Relaxed structures from a DFT study of Pb on Al's site in AlF3 (R-3c)

They can include metastable forms and reference structures, such as a clean host or a free molecule. Learned potentials proposed many of the starting structures, and made any amorphous part.

A periodic cell (Al15F48Pb, charge +1), relaxed in r2SCAN with forces of up to 0.29 eV/Å left:
64
Lattice="-4.884 -8.4593 0 -9.768 0 0 -4.884 -2.8198 -8.323" pbc="T T T"
F -14.267 -9.886 -7.27
F -11.14 -8.172 -7.34
F -16.076 -8.076 -7.271
F -13.606 -7.413 -7.271
F -6.885 -5.564 -7.343
F -11.267 -3.183 -7.337
F -9.075 -9.756 -7.163
F -8.745 -7.313 -7.23
F -11.726 -5.688 -7.229
F -13.673 -4.181 -7.166
F -8.825 -3.917 -7.231
F -6.55 -2.984 -7.169
Al -14.65 -8.459 -6.242
Al -9.766 -8.365 -6.176
Al -12.125 -4.276 -6.176
Al -7.404 -4.278 -6.178
F -10.778 -9.548 -5.254
F -5.87 -4.562 -5.262
F -12.646 -2.804 -5.26
F -15.692 -9.499 -5.209
F -13.229 -8.841 -5.208
F -15.03 -7.037 -5.208
F -10.305 -7.001 -5.195
F -8.317 -5.425 -5.196
F -10.675 -4.492 -5.194
F -8.366 -8.713 -5.096
F -13.127 -5.313 -5.096
F -7.8 -2.891 -5.097
Al -14.65 -5.64 -4.163
Al -9.766 -5.64 -4.163
Al -12.208 -1.41 -4.163
Al -7.324 -1.41 -4.162
F -11.731 -8.388 -3.228
F -6.405 -5.964 -3.23
F -11.167 -2.566 -3.229
F -6.885 -8.476 -3.065
F -8.857 -6.787 -3.131
F -13.662 -6.715 -3.064
F -11.214 -5.854 -3.129
F -9.228 -4.279 -3.131
F -4.502 -4.242 -3.118
F -6.304 -2.439 -3.117
F -3.84 -1.782 -3.116
F -8.754 -1.731 -3.07
Al -7.406 -7.004 -2.151
Al -12.128 -7.001 -2.147
Al -9.766 -2.914 -2.149
Al -4.882 -2.82 -2.083
F -12.982 -8.294 -1.156
F -5.857 -7.098 -1.162
F -10.457 -1.525 -1.159
F -10.706 -7.361 -1.094
F -7.804 -5.592 -1.096
F -10.787 -3.968 -1.097
F -5.925 -3.867 -1.056
F -3.455 -3.203 -1.056
F -5.264 -1.393 -1.056
F -8.264 -8.096 -0.989
F -12.647 -5.715 -0.983
F -8.391 -3.109 -0.986
Pb -14.649 -8.458 0
Al -12.208 -4.23 -0.001
Al -7.323 -4.229 -0.001
Al -4.882 0 -0.002

A periodic cell (Al15F48Pb, atomic moments summing to 1 μB), relaxed in r2SCAN with forces of up to 0.14 eV/Å left:
64
Lattice="-4.884 -8.4593 0 -9.768 0 0 -4.884 -2.8198 -8.323" pbc="T T T"
F -14.268 -9.889 -7.262
F -11.138 -8.166 -7.34
F -16.078 -8.074 -7.263
F -13.604 -7.415 -7.265
F -6.888 -5.565 -7.342
F -11.264 -3.188 -7.337
F -8.739 -7.256 -7.213
F -11.682 -5.717 -7.218
F -8.872 -3.944 -7.223
F -8.98 -9.658 -7.106
F -13.638 -4.31 -7.105
F -6.679 -2.948 -7.109
Al -14.65 -8.459 -6.245
Al -9.746 -8.369 -6.181
Al -12.14 -4.291 -6.18
Al -7.409 -4.258 -6.184
F -10.779 -9.553 -5.258
F -5.864 -4.561 -5.266
F -12.65 -2.799 -5.264
F -15.697 -9.486 -5.214
F -13.235 -8.853 -5.215
F -15.015 -7.037 -5.216
F -10.294 -7.003 -5.195
F -8.321 -5.414 -5.199
F -10.681 -4.5 -5.195
F -8.367 -8.675 -5.034
F -13.089 -5.328 -5.027
F -7.832 -2.912 -5.035
Al -14.65 -5.64 -4.163
Al -9.766 -5.64 -4.162
Al -12.208 -1.41 -4.163
Al -7.324 -1.41 -4.163
F -11.7 -8.367 -3.289
F -6.442 -5.951 -3.298
F -11.164 -2.604 -3.291
F -6.881 -8.48 -3.061
F -8.85 -6.78 -3.129
F -13.668 -6.718 -3.06
F -11.21 -5.865 -3.126
F -9.237 -4.277 -3.13
F -4.516 -4.243 -3.11
F -6.297 -2.426 -3.11
F -3.834 -1.793 -3.112
F -8.753 -1.725 -3.067
Al -12.123 -7.022 -2.141
Al -7.391 -6.989 -2.145
Al -9.786 -2.91 -2.144
Al -4.882 -2.82 -2.08
F -12.853 -8.331 -1.216
F -5.892 -6.969 -1.22
F -10.551 -1.621 -1.218
F -10.66 -7.336 -1.103
F -7.85 -5.563 -1.108
F -10.793 -4.023 -1.113
F -5.928 -3.864 -1.061
F -3.454 -3.205 -1.062
F -5.263 -1.39 -1.064
F -8.268 -8.091 -0.989
F -12.643 -5.713 -0.983
F -8.392 -3.113 -0.986
Pb -14.65 -8.459 -0.003
Al -12.208 -4.229 -0.002
Al -7.324 -4.23 -0.001
Al -4.882 0 -0.001

A periodic cell (Al15F48Pb, charge -1), relaxed in r2SCAN:
64
Lattice="-4.884 -8.4593 0 -9.768 0 0 -4.884 -2.8198 -8.323" pbc="T T T"
F -14.267 -9.892 -7.251
F -11.14 -8.162 -7.337
F -16.08 -8.073 -7.251
F -13.601 -7.415 -7.253
F -6.893 -5.57 -7.339
F -11.257 -3.187 -7.333
F -8.744 -7.215 -7.213
F -11.641 -5.736 -7.215
F -8.909 -3.97 -7.221
F -8.893 -9.599 -7.064
F -13.628 -4.41 -7.069
F -6.778 -2.901 -7.065
Al -14.649 -8.46 -6.247
Al -9.726 -8.384 -6.189
Al -12.161 -4.299 -6.191
Al -7.408 -4.234 -6.193
F -10.778 -9.565 -5.262
F -5.854 -4.555 -5.273
F -12.659 -2.794 -5.269
F -15.705 -9.472 -5.216
F -13.242 -8.869 -5.219
F -14.998 -7.038 -5.219
F -10.281 -7.007 -5.202
F -8.326 -5.402 -5.207
F -10.693 -4.51 -5.203
F -8.375 -8.646 -4.972
F -13.063 -5.337 -4.972
F -7.852 -2.936 -4.97
Al -14.649 -5.64 -4.162
Al -9.766 -5.64 -4.168
Al -12.207 -1.409 -4.16
Al -7.325 -1.411 -4.16
F -11.676 -8.343 -3.357
F -6.476 -5.937 -3.365
F -11.156 -2.639 -3.357
F -8.842 -6.77 -3.13
F -13.672 -6.728 -3.05
F -11.205 -5.876 -3.126
F -9.25 -4.276 -3.13
F -4.535 -4.245 -3.1
F -6.291 -2.409 -3.098
F -3.823 -1.807 -3.102
F -8.76 -1.716 -3.055
F -6.869 -8.478 -3.049
Al -12.109 -7.047 -2.133
Al -7.376 -6.962 -2.138
Al -9.814 -2.91 -2.136
Al -4.882 -2.82 -2.073
F -12.71 -8.389 -1.252
F -5.911 -6.806 -1.262
F -10.675 -1.719 -1.254
F -10.6 -7.299 -1.109
F -7.912 -5.531 -1.113
F -10.788 -4.091 -1.115
F -5.939 -3.857 -1.067
F -3.454 -3.22 -1.07
F -5.25 -1.383 -1.07
F -8.257 -8.082 -0.987
F -12.638 -5.725 -0.981
F -8.404 -3.112 -0.984
Pb -14.656 -8.456 -0.039
Al -9.76 -8.456 -0.001
Al -12.207 -4.236 0
Al -7.329 -4.228 0

A periodic cell (Al37F114Pb, charge +1), relaxed in r2SCAN with forces of up to 0.20 eV/Å left:
152
Lattice="0 0 -12.4844 7.326 9.8692 4.1615 12.21 -1.4099 -4.1615" pbc="T T T"
F 12.888 0.119 -15.472
Al 12.21 1.515 -14.479
F 6.324 0.324 -13.52
F 11.192 0.344 -13.547
F 8.758 1.045 -13.532
F 11.726 2.877 -13.489
F 13.622 1.143 -13.43
Pb 0.003 0.003 -12.481
Al 4.883 0.002 -12.485
Al 9.755 0.001 -12.466
Al 12.21 4.271 -12.452
F 3.398 -0.362 -11.471
F 10.195 1.421 -11.454
F 8.332 3.132 -11.461
F 5.891 3.882 -11.462
F 10.787 -1.052 -11.444
F 8.327 -0.327 -11.42
F 5.271 1.403 -11.438
F 3.433 3.157 -11.443
F 13.222 3.174 -11.439
F 10.77 3.924 -11.425
F 15.668 3.915 -11.434
F 12.642 5.665 -11.426
F 15.612 7.36 -11.402
F 17.873 8.281 -11.31
Al 4.867 2.832 -10.411
Al 9.762 2.829 -10.408
Al 14.657 2.83 -10.399
Al 12.212 7.071 -10.396
Al 17.003 6.996 -10.317
F 2.027 0.005 -9.386
F 6.871 0.01 -9.382
F 11.809 0.002 -9.364
F 3.852 1.762 -9.371
F 8.746 1.758 -9.368
F 13.654 1.751 -9.352
F 6.299 2.502 -9.382
F 11.207 2.495 -9.387
F 4.445 4.231 -9.359
F 9.328 4.248 -9.374
F 6.316 5.922 -9.405
F 11.176 6.006 -9.37
F 11.776 8.475 -9.364
F 14.204 4.22 -9.346
F 16.065 5.897 -9.327
F 8.711 6.746 -9.336
F 13.634 6.709 -9.346
F 16.62 8.406 -9.269
Al 7.29 1.43 -8.356
Al 2.449 1.421 -8.305
Al 12.205 1.422 -8.341
Al 4.886 5.64 -8.324
Al 9.769 5.641 -8.322
Al 14.616 5.619 -8.29
F 10.705 1.088 -7.377
F 3.459 0.329 -7.293
F 8.255 0.314 -7.318
F 13.22 0.349 -7.259
F 1.022 1.054 -7.282
F 5.872 1.088 -7.3
F 2.88 2.821 -7.258
F 7.743 2.826 -7.301
F 12.61 2.807 -7.274
F 15.636 4.545 -7.264
F 5.905 4.603 -7.277
F 10.769 4.555 -7.288
F 8.344 5.317 -7.282
F 13.192 5.296 -7.264
F 15.06 7.043 -7.277
F 5.313 7.108 -7.31
F 13.195 8.792 -7.273
F 10.24 7.021 -7.241
F 8.312 8.519 -7.149
Al 9.676 0.052 -6.329
Al 7.345 4.238 -6.25
Al 0 0 -6.242
Al 4.895 0.001 -6.247
Al 12.191 4.221 -6.234
Al 9.859 8.408 -6.156
Al 14.641 8.458 -6.237
F 11.224 -0.059 -5.335
F 6.341 -0.333 -5.212
F 4.476 1.416 -5.207
F 9.296 1.438 -5.244
F 14.223 1.352 -5.175
F 11.192 3.142 -5.202
F 6.344 3.163 -5.22
F 3.9 3.914 -5.22
F 8.767 3.905 -5.197
F 13.631 3.856 -5.208
F 11.793 5.633 -5.184
F 16.656 5.638 -5.226
F 6.926 5.653 -5.21
F 13.664 7.372 -5.185
F 18.515 7.405 -5.202
F 6.316 8.11 -5.225
F 11.28 8.145 -5.166
F 16.077 8.13 -5.192
F 8.831 7.371 -5.107
Al 4.92 2.84 -4.194
Al 9.767 2.818 -4.163
Al 14.65 2.82 -4.16
Al 17.087 7.039 -4.18
Al 7.332 7.038 -4.144
Al 12.246 7.029 -4.129
F 2.916 0.054 -3.216
F 3.471 2.562 -3.157
F 7.76 -0.015 -3.12
F 5.903 1.75 -3.139
F 10.825 1.713 -3.148
F 8.36 2.453 -3.115
F 13.22 2.538 -3.08
F 5.333 4.24 -3.138
F 10.208 4.211 -3.111
F 15.091 4.228 -3.126
F 8.329 5.964 -3.098
F 13.237 5.957 -3.103
F 5.882 6.708 -3.132
F 10.79 6.701 -3.116
F 15.684 6.697 -3.114
F 12.665 8.449 -3.102
F 7.727 8.457 -3.12
F 17.509 8.454 -3.098
Al 2.533 1.463 -2.167
Al 7.324 1.388 -2.088
Al 4.879 5.63 -2.086
Al 9.774 5.63 -2.076
Al 14.669 5.627 -2.073
F 1.663 0.178 -1.173
F 3.924 1.099 -1.082
F 6.894 2.794 -1.059
F 3.868 4.544 -1.051
F 8.766 4.535 -1.059
F 11.209 8.786 -1.065
F 13.646 4.577 -1.023
F 6.314 5.285 -1.046
F 11.204 5.327 -1.023
F 16.103 5.302 -1.042
F 9.341 7.038 -1.031
F 14.265 7.056 -1.047
F 16.139 8.821 -1.014
F 8.749 9.511 -1.041
Al 7.326 4.188 -0.033
Al 9.781 8.458 -0.018
Al 14.653 8.457 0.001
F 5.915 7.317 0.946
F 7.811 5.582 1.004
F 10.778 7.414 1.048
F 13.213 8.135 1.035
F 8.344 8.115 1.063
Al 7.327 6.943 1.994
F 6.65 8.34 2.987

A periodic cell (Al37F114Pb, charge -1), relaxed in r2SCAN with forces of up to 0.17 eV/Å left:
152
Lattice="0 0 -12.4844 7.326 9.8692 4.1615 12.21 -1.4099 -4.1615" pbc="T T T"
F 13.188 0.464 -15.459
Al 12.283 1.562 -14.496
F 11.211 0.342 -13.57
F 6.314 0.334 -13.498
F 8.755 1.024 -13.534
F 11.71 2.883 -13.47
F 13.61 1.237 -13.286
Al 4.847 0.005 -12.479
Al 9.769 -0.005 -12.48
Al 12.21 4.277 -12.461
Pb 0.003 0 -12.149
F 10.194 1.437 -11.474
F 8.331 3.147 -11.451
F 5.886 3.874 -11.456
F 17.471 5.711 -11.458
F 10.799 -1.028 -11.434
F 8.336 -0.281 -11.377
F 5.248 1.405 -11.419
F 13.226 3.193 -11.439
F 10.772 3.944 -11.424
F 15.672 3.894 -11.435
F 12.65 5.676 -11.443
F 15.393 7.227 -11.353
F 17.412 8.382 -11.288
Al 12.207 -1.407 -10.39
Al 4.853 2.84 -10.401
Al 9.769 2.835 -10.411
Al 14.655 2.817 -10.402
Al 12.2 7.078 -10.408
Al 16.917 7.042 -10.332
F 2.01 -0.015 -9.411
F 6.873 -0.002 -9.356
F 11.801 0.008 -9.372
F 3.829 1.771 -9.373
F 8.741 1.763 -9.377
F 13.636 1.758 -9.369
F 6.29 2.484 -9.37
F 11.221 2.499 -9.412
F 9.34 4.23 -9.359
F 14.199 4.221 -9.357
F 6.32 5.89 -9.393
F 11.204 5.967 -9.396
F 8.759 6.695 -9.364
F 11.774 8.467 -9.36
F 4.452 4.231 -9.335
F 16.062 5.883 -9.308
F 13.622 6.716 -9.349
F 16.535 8.352 -9.119
Al 2.429 1.41 -8.32
Al 7.306 1.421 -8.338
Al 12.193 1.42 -8.328
Al 9.797 5.647 -8.316
Al 14.605 5.62 -8.298
Al 4.899 5.667 -8.318
F 10.671 1.13 -7.423
F 3.466 0.32 -7.313
F 8.285 0.337 -7.299
F 13.228 0.369 -7.307
F 1.03 1.03 -7.273
F 5.88 1.08 -7.289
F 7.732 2.833 -7.295
F 12.631 2.812 -7.28
F 10.771 4.484 -7.313
F 15.614 4.541 -7.263
F 5.914 4.622 -7.258
F 8.383 5.298 -7.262
F 13.174 5.304 -7.281
F 15.039 7.041 -7.275
F 13.208 8.81 -7.274
F 10.735 9.46 -7.295
F 2.908 2.787 -7.216
F 10.463 6.902 -7.192
F 8.452 8.066 -7.125
Al 9.733 0.032 -6.287
Al 4.889 -0.009 -6.249
Al 7.353 4.244 -6.239
Al 12.187 4.212 -6.246
Al 9.859 8.314 -6.171
Al 14.647 8.468 -6.241
F 11.195 -0.062 -5.395
F 16.64 5.655 -5.254
F 6.311 -0.336 -5.197
F 4.474 1.417 -5.217
F 9.261 1.449 -5.229
F 14.237 1.425 -5.204
F 11.194 3.147 -5.199
F 6.325 3.179 -5.208
F 3.882 3.916 -5.196
F 8.759 3.896 -5.174
F 13.645 3.905 -5.232
F 11.787 5.623 -5.186
F 6.943 5.667 -5.214
F 13.66 7.37 -5.195
F 18.509 7.403 -5.211
F 6.302 8.134 -5.249
F 16.074 8.115 -5.207
F 11.29 8.154 -5.147
F 8.917 7.331 -4.954
Al 4.896 2.83 -4.176
Al 9.777 2.792 -4.154
Al 14.626 2.844 -4.154
Al 17.091 7.034 -4.168
Al 7.326 7.059 -4.158
Al 12.245 7.023 -4.136
F 2.964 0.063 -3.266
F 15.146 4.27 -3.151
F 5.863 6.703 -3.151
F 7.717 -0.041 -3.101
F 5.907 1.754 -3.135
F 10.852 1.754 -3.133
F 8.363 2.44 -3.095
F 3.469 2.525 -3.139
F 5.315 4.236 -3.127
F 10.181 4.221 -3.113
F 13.235 5.942 -3.122
F 8.28 5.957 -3.053
F 10.798 6.688 -3.11
F 15.667 6.716 -3.119
F 12.676 8.437 -3.101
F 7.696 8.461 -3.111
F 17.48 8.458 -3.146
F 13.206 2.793 -3.031
Al 2.481 1.423 -2.127
Al 7.319 1.379 -2.078
Al 4.865 5.636 -2.086
Al 9.758 5.635 -2.077
Al 14.671 5.631 -2.083
F 1.669 0.201 -1.239
F 3.944 1.123 -1.071
F 6.309 5.285 -1.055
F 14.212 7.05 -1.073
F 11.197 8.768 -1.092
F 8.75 9.513 -1.05
F 6.907 2.8 -1.046
F 8.768 4.545 -1.035
F 3.872 4.57 -1.035
F 13.651 4.579 -1.025
F 11.2 5.33 -1.033
F 16.091 5.306 -1.039
F 9.35 7.047 -1.045
F 16.062 8.802 -1.042
Al 7.322 4.211 -0.015
Al 14.638 8.43 0.006
Al 9.777 8.469 -0.006
F 5.892 7.268 0.894
F 7.773 5.601 1.022
F 10.765 7.393 1.041
F 8.35 8.096 1.017
F 13.145 8.168 1.01
F 3.424 3.204 1.062
Al 7.31 7.007 2.033
F 6.655 8.321 2.922

A periodic cell (Al37F114Pb, atomic moments summing to 0.9 μB), relaxed in r2SCAN with forces of up to 0.20 eV/Å left:
152
Lattice="0 0 -12.4844 7.326 9.8692 4.1615 12.21 -1.4099 -4.1615" pbc="T T T"
F 12.969 0.203 -15.418
Al 12.231 1.507 -14.487
F 6.337 0.322 -13.507
F 11.189 0.349 -13.536
F 8.758 1.04 -13.53
F 11.722 2.874 -13.492
F 13.623 1.196 -13.365
Al 4.877 0.009 -12.486
Al 9.757 -0.007 -12.469
Al 12.209 4.265 -12.459
F 3.414 -0.37 -11.466
F 10.189 1.42 -11.453
F 8.331 3.133 -11.455
F 5.893 3.881 -11.455
F 10.788 -1.051 -11.438
F 8.33 -0.31 -11.4
F 5.278 1.405 -11.428
F 3.436 3.17 -11.438
F 13.223 3.178 -11.439
F 10.768 3.925 -11.432
F 15.67 3.904 -11.438
F 12.639 5.664 -11.434
F 15.554 7.326 -11.387
F 17.76 8.311 -11.257
Al 4.864 2.833 -10.405
Al 9.766 2.828 -10.407
Al 14.658 2.825 -10.4
Al 12.211 7.074 -10.402
Al 17 7.02 -10.326
F 2.034 0.004 -9.375
F 6.869 0.008 -9.375
F 11.81 0.002 -9.37
F 3.848 1.765 -9.368
F 8.743 1.761 -9.368
F 13.65 1.756 -9.354
F 6.297 2.498 -9.373
F 11.223 2.502 -9.408
F 9.338 4.242 -9.369
F 14.204 4.221 -9.353
F 6.317 5.854 -9.421
F 11.182 6.002 -9.379
F 13.634 6.707 -9.353
F 11.789 8.479 -9.369
F 4.436 4.22 -9.345
F 16.069 5.896 -9.332
F 8.713 6.728 -9.34
F 16.573 8.381 -9.204
Al 2.441 1.424 -8.308
Al 7.295 1.426 -8.348
Al 12.197 1.416 -8.338
Al 4.896 5.642 -8.325
Al 14.622 5.62 -8.298
Al 9.773 5.65 -8.322
F 10.659 1.118 -7.442
F 3.461 0.335 -7.291
F 8.257 0.31 -7.314
F 13.223 0.354 -7.271
F 1.022 1.053 -7.276
F 5.873 1.088 -7.294
F 7.741 2.825 -7.293
F 12.605 2.805 -7.277
F 10.774 4.542 -7.3
F 15.638 4.542 -7.272
F 5.904 4.596 -7.267
F 8.354 5.308 -7.277
F 13.195 5.293 -7.273
F 15.057 7.042 -7.278
F 5.3 7.098 -7.305
F 13.205 8.798 -7.277
F 2.894 2.81 -7.237
F 10.298 6.987 -7.225
F 8.344 8.406 -7.094
Al 9.696 0.066 -6.32
Al 0 0 -6.242
Al 4.892 -0.002 -6.246
Al 7.347 4.24 -6.244
Al 12.189 4.219 -6.24
Al 9.841 8.392 -6.164
Al 14.644 8.461 -6.238
F 11.194 0.054 -5.391
F 9.238 1.472 -5.26
F 6.331 -0.338 -5.207
F 4.479 1.417 -5.207
F 14.236 1.362 -5.179
F 6.34 3.167 -5.211
F 11.182 3.152 -5.207
F 3.898 3.917 -5.212
F 8.762 3.917 -5.184
F 13.632 3.863 -5.217
F 11.795 5.635 -5.191
F 16.642 5.649 -5.247
F 6.93 5.655 -5.208
F 13.663 7.371 -5.19
F 18.514 7.406 -5.209
F 6.313 8.106 -5.214
F 11.28 8.149 -5.17
F 16.076 8.124 -5.193
F 8.876 7.342 -5.042
Al 4.914 2.839 -4.186
Al 9.763 2.809 -4.163
Al 14.64 2.818 -4.16
Al 17.095 7.036 -4.176
Al 7.338 7.043 -4.147
Al 12.242 7.033 -4.136
F 2.963 0.079 -3.281
F 3.466 2.563 -3.152
F 7.746 -0.019 -3.115
F 10.823 1.731 -3.144
F 5.902 1.752 -3.131
F 8.354 2.458 -3.105
F 13.219 2.605 -3.063
F 5.332 4.239 -3.132
F 10.197 4.216 -3.115
F 15.1 4.239 -3.138
F 8.313 5.958 -3.077
F 13.239 5.961 -3.111
F 5.886 6.704 -3.131
F 10.793 6.698 -3.117
F 15.688 6.694 -3.117
F 7.726 8.458 -3.115
F 12.667 8.451 -3.109
F 17.502 8.455 -3.11
Al 2.535 1.439 -2.158
Al 7.324 1.386 -2.082
Al 4.878 5.634 -2.085
Al 9.77 5.631 -2.077
Al 14.672 5.626 -2.079
F 1.775 0.148 -1.228
F 3.981 1.133 -1.097
F 6.898 2.795 -1.05
F 8.768 4.535 -1.052
F 14.258 7.054 -1.056
F 11.206 8.769 -1.085
F 3.867 4.556 -1.046
F 13.643 4.578 -1.029
F 6.313 5.281 -1.045
F 11.204 5.327 -1.029
F 16.1 5.29 -1.046
F 9.347 7.04 -1.032
F 16.122 8.829 -1.018
F 8.749 9.511 -1.047
Pb -0.001 0 -0.008
Al 7.327 4.195 -0.024
Al 9.779 8.467 -0.015
Al 14.659 8.45 0.001
F 5.912 7.263 0.881
F 7.813 5.586 1.009
F 10.778 7.419 1.045
F 13.199 8.137 1.023
F 8.347 8.11 1.051
Al 7.305 6.954 2.003
F 6.567 8.257 2.933

A periodic cell (Al15F48Pb, charge -1), relaxed in r2SCAN:
64
Lattice="-4.884 -8.4593 0 -9.768 0 0 -4.884 -2.8198 -8.323" pbc="T T T"
F -11.213 -8.122 -7.316
F -11.738 -5.676 -7.252
F -6.895 -5.652 -7.318
F -8.815 -3.924 -7.255
F -11.192 -3.147 -7.312
F -14.224 -9.873 -7.24
F -16.09 -8.126 -7.243
F -13.65 -7.384 -7.249
F -8.752 -7.321 -7.245
F -9.084 -9.742 -7.109
F -13.661 -4.17 -7.117
F -6.557 -3.003 -7.117
Al -14.653 -8.46 -6.233
Al -9.769 -8.444 -6.224
Al -12.199 -4.234 -6.227
Al -7.338 -4.242 -6.227
F -10.811 -9.571 -5.256
F -5.841 -4.577 -5.257
F -12.65 -2.77 -5.254
F -15.691 -9.474 -5.19
F -13.25 -8.85 -5.197
F -15.013 -7.051 -5.195
F -10.263 -7.023 -5.243
F -8.325 -5.376 -5.244
F -10.722 -4.523 -5.244
F -8.378 -8.69 -5.032
F -13.105 -5.316 -5.034
F -7.819 -2.913 -5.037
Al -7.327 -9.855 -4.153
Al -14.641 -5.647 -4.156
Al -9.77 -5.64 -4.228
Al -7.339 -1.419 -4.157
F -11.672 -8.349 -3.362
F -6.48 -5.934 -3.372
F -11.166 -2.637 -3.356
F -8.841 -6.766 -3.176
F -11.205 -5.884 -3.168
F -9.262 -4.273 -3.177
F -4.536 -4.254 -3.085
F -6.3 -2.407 -3.087
F -3.82 -1.801 -3.085
F -6.866 -8.452 -3.031
F -13.654 -6.747 -3.034
F -8.788 -1.726 -3.044
Al -12.044 -7.06 -2.133
Al -7.406 -6.898 -2.138
Al -9.857 -2.962 -2.136
Al -4.886 -2.821 -2.061
F -12.519 -8.42 -1.19
F -5.99 -6.614 -1.197
F -10.789 -1.873 -1.183
F -10.508 -7.245 -1.131
F -8.018 -5.478 -1.137
F -10.793 -4.202 -1.143
F -5.98 -3.831 -1.061
F -3.465 -3.266 -1.061
F -5.209 -1.368 -1.06
F -8.209 -8.048 -0.977
F -12.637 -5.786 -0.976
F -8.457 -3.089 -0.983
Pb -14.657 -8.448 -0.372
Al -9.721 -8.428 -0.003
Al -12.205 -4.288 -0.005
Al -7.38 -4.208 -0.005

A periodic cell (Al15F48Pb, charge +1), relaxed in HSE06 with forces of up to 0.28 eV/Å left:
64
Lattice="-4.884 -8.4593 0 -9.768 0 0 -4.884 -2.8198 -8.323" pbc="T T T"
F -14.281 -9.886 -7.271
F -11.134 -8.16 -7.341
F -16.07 -8.065 -7.271
F -13.599 -7.427 -7.272
F -6.901 -5.566 -7.342
F -11.264 -3.196 -7.343
F -9.1 -9.763 -7.168
F -8.737 -7.327 -7.227
F -11.741 -5.689 -7.227
F -13.67 -4.156 -7.172
F -8.82 -3.906 -7.227
F -6.53 -3 -7.172
Al -14.649 -8.46 -6.242
Al -9.768 -8.368 -6.177
Al -12.129 -4.273 -6.178
Al -7.401 -4.276 -6.178
F -10.789 -9.539 -5.259
F -5.875 -4.576 -5.262
F -12.633 -2.802 -5.262
F -15.698 -9.484 -5.207
F -13.236 -8.855 -5.208
F -15.012 -7.038 -5.208
F -10.291 -7.001 -5.195
F -8.322 -5.413 -5.195
F -10.684 -4.503 -5.195
F -8.373 -8.725 -5.098
F -13.134 -5.302 -5.098
F -7.788 -2.89 -5.099
Al -14.649 -5.639 -4.163
Al -9.766 -5.638 -4.162
Al -12.208 -1.41 -4.162
Al -7.324 -1.41 -4.163
F -11.745 -8.389 -3.226
F -6.398 -5.978 -3.229
F -11.159 -2.554 -3.227
F -6.899 -8.477 -3.065
F -8.847 -6.776 -3.131
F -13.657 -6.704 -3.065
F -11.209 -5.866 -3.13
F -9.239 -4.277 -3.13
F -4.52 -4.241 -3.118
F -6.295 -2.424 -3.116
F -3.834 -1.794 -3.119
F -8.743 -1.739 -3.066
Al -12.13 -7.002 -2.147
Al -7.403 -7.006 -2.147
Al -9.764 -2.911 -2.147
Al -4.881 -2.819 -2.083
F -13.002 -8.279 -1.154
F -5.861 -7.124 -1.155
F -10.432 -1.516 -1.155
F -10.712 -7.374 -1.099
F -7.79 -5.591 -1.098
F -10.794 -3.953 -1.098
F -5.932 -3.851 -1.052
F -3.462 -3.213 -1.054
F -5.251 -1.393 -1.054
F -8.268 -8.083 -0.983
F -12.632 -5.714 -0.983
F -8.396 -3.12 -0.984
Al -12.208 -4.23 -0.002
Al -7.324 -4.23 -0.001
Pb -9.769 -0.003 -0.004
Al -4.881 0 -0.001

A periodic cell (Al15F48Pb, net moment 1 μB), relaxed in HSE06:
64
Lattice="-4.884 -8.4593 0 -9.768 0 0 -4.884 -2.8198 -8.323" pbc="T T T"
F -14.283 -9.89 -7.262
F -11.133 -8.156 -7.343
F -16.07 -8.063 -7.264
F -13.597 -7.429 -7.265
F -6.903 -5.566 -7.344
F -11.262 -3.199 -7.344
F -8.735 -7.27 -7.217
F -11.695 -5.718 -7.217
F -8.869 -3.932 -7.218
F -9.008 -9.67 -7.112
F -13.636 -4.281 -7.111
F -6.655 -2.967 -7.113
Al -14.649 -8.46 -6.245
Al -9.746 -8.374 -6.184
Al -12.144 -4.289 -6.185
Al -7.407 -4.255 -6.185
F -10.791 -9.547 -5.265
F -5.868 -4.574 -5.266
F -12.636 -2.796 -5.267
F -15.704 -9.473 -5.212
F -13.242 -8.866 -5.215
F -14.998 -7.037 -5.215
F -10.282 -7.005 -5.197
F -8.325 -5.403 -5.197
F -10.691 -4.51 -5.197
F -8.374 -8.687 -5.037
F -13.101 -5.318 -5.035
F -7.82 -2.911 -5.037
Al -14.65 -5.64 -4.163
Al -9.766 -5.64 -4.162
Al -12.208 -1.41 -4.163
Al -7.324 -1.41 -4.163
F -11.711 -8.369 -3.288
F -6.431 -5.961 -3.29
F -11.157 -2.592 -3.289
F -6.896 -8.484 -3.058
F -8.841 -6.769 -3.128
F -13.663 -6.705 -3.059
F -11.207 -5.876 -3.128
F -9.25 -4.274 -3.128
F -4.534 -4.242 -3.11
F -6.289 -2.413 -3.111
F -3.828 -1.807 -3.113
F -8.741 -1.732 -3.06
Al -12.125 -7.024 -2.141
Al -7.387 -6.991 -2.141
Al -9.785 -2.904 -2.141
Al -4.882 -2.819 -2.081
F -12.878 -8.312 -1.213
F -5.895 -6.999 -1.215
F -10.523 -1.609 -1.213
F -10.663 -7.347 -1.107
F -7.837 -5.561 -1.109
F -10.796 -4.009 -1.108
F -5.935 -3.851 -1.06
F -3.461 -3.216 -1.062
F -5.249 -1.39 -1.063
F -8.27 -8.081 -0.981
F -12.629 -5.713 -0.982
F -8.398 -3.123 -0.983
Pb -14.65 -8.459 -0.003
Al -12.208 -4.23 -0.001
Al -7.324 -4.23 -0.001
Al -4.882 0 -0.001
